Simulation summary

Within GFN1-xTB (tight binding), B3 beryllium telluride (shear strain of +1.5% between the [110] and [001] directions) is found to have a lowest optical phonon at the zone centre (negative if imaginary) of 626.4 cm⁻¹.

hexagonal ZnRh₃ (P6̄m2) was studied in HSE03, where its density of states within about 0.2 eV of the Fermi level equals 0.781 states/eV per atom and its mean Fermi velocity equals 4.479 10⁵ m/s.

Within DFT-PBEsol, hexagonal MgZnSSe (P6₃mc) is found to have a volume of 22.5 Å³ per atom.

In the lab, unstrained PtS (P42/mmc) shows a volume of 18.36 Å³/atom (diffraction). PtS (P42/m) (-1.5% biaxial strain in the (001) plane) was studied in GFN1-xTB (tight binding), where its volume equals 17.6 Å³ per atom.

Within PET-OMat-S (machine-learned potential), tetragonal AgIn₃As₂Te₂ (P4̄m2) is found to have an elastic constant C44 of 24.29 GPa, a Poisson's ratio (Hill average) of 0.308, a longitudinal speed of sound in a polycrystal of 3.451 km/s, a transverse speed of sound in a polycrystal of 1.818 km/s and an elastic Debye temperature of 190.2 K.

monoclinic InGa₂AlAsSb₃ (Cm) was studied in PET-OMAD-S+D3(BJ) (machine-learned potential), where its longitudinal speed of sound in a polycrystal equals 4.072 km/s, its transverse speed of sound in a polycrystal equals 2.188 km/s and its elastic Debye temperature equals 240.8 K.

γ-dicalcium silicate was studied in DFT-PBEsol (remark: without LO-TO splitting), where its highest zone-center phonon frequency equals 913 cm⁻¹.

trigonal PdPt₃S₈ (P3̄m1) was studied in SevenNet-0 (machine-learned potential) (remark: doubtful: it includes the strain energy of another functional's geometry), where its energy of mixing from PdS2 and PtS2 in the P-3m1 structure equals -2.038 meV/atom.

tetragonal NbAg₄ (I4/m) (-3% (001) biaxial strain) was studied in BEEF-vdW (remark: without LO-TO splitting), where its highest zone-center phonon frequency equals 180 cm⁻¹.

polar orthorhombic zirconia (+1% (010) biaxial strain) was studied in DFT-PBEsol, where its energy relative to the unstrained cell equals 2.602 meV/atom and its mean in-plane stress, positive in tension equals 3.653 GPa.

rhombohedral BeHg₄S₃Te₂ (R3m) was studied in r²SCAN+D3(BJ), where its volume equals 26.8 Å³ per atom.

Within AM05, hexagonal CuSn (P6/mmm) (remark: without LO-TO splitting) is found to have a highest zone-center phonon frequency of 201 cm⁻¹.

monoclinic HgZn₃SeTe₂S (Pm) was studied in LAK (remark: doubtful: it includes the strain energy of another functional's geometry), where its energy of mixing from HgZn3SeTe3 and HgZn3SeS3 in the Pmm2 structure equals 20.48 meV/atom.

Within DFT-r2SCAN, cubic ScZnNiIn (F4̄3m) is found to have a density of states within about 0.2 eV of the Fermi level of 0.467 states/eV per atom, a mean Fermi velocity of 4.647 10⁵ m/s, a Drude plasma energy (mean over directions) of 4.271 eV and a resistivity times mean free path, ρλ (mean over directions) of 14.04 10⁻¹⁶ Ω m².

monoclinic SrGe₂Br₅Cl (Cm) was studied in MS1 (remark: doubtful), where its mean electron effective mass equals 0.74 electron masses.

orthorhombic CsAuMgTe₂ (Cmme) (-3% (010) biaxial strain) was studied in SevenNet-0 (machine-learned potential), where its energy relative to the unstrained cell equals 4.088 meV/atom and its mean in-plane stress, positive in tension equals -0.585 GPa.

cubic HfPdAgGa (F4̄3m) was studied in r²SCAN+rVV10, where its formation energy equals -0.41 eV per atom.

Within DFT-PBEsol, rhombohedral PbSn (R3̄m) is found to have a lowest optical phonon at the zone centre (negative if imaginary) of 18.80 cm⁻¹.

Within DFT-PBEsol, Cs2KRhH6 (Fm-3m) is found to have a bulk modulus of 24 GPa.

cubic TiTaWRh (F4̄3m) was studied in DFT-HSE06, where its mean Fermi velocity equals 3.544 10⁵ m/s.

orthorhombic CuAl₃Ga₂O₈ (Imm2) was studied in DFT-r2SCAN, where its density equals 5.067 g/cm³, its mean distance to the nearest neighbour equals 1.874 Å, its lattice constant a equals 5.692 Å, its lattice constant b equals 5.827 Å, its lattice constant c equals 8.140 Å and its mean distance from Ga to its 4 nearest neighbours equals 1.959 Å.

tetragonal Rb₂CdBr₄ (I4/mmm) was studied in DFT-PBEsol, where its bulk modulus equals 18 GPa.

When Mg2SiO4 (Imma) is measured, the volume is 9.61 Å³/atom (diffraction). wadsleyite (Mg2SiO4) (Imma) was studied in rigid-ion Morse (force field), where its volume equals 9.9 Å³ per atom.

trigonal Pb₅Ge₄Si₃ (P3m1) was studied in sX-LDA, where its computed band gap equals 0.00 eV.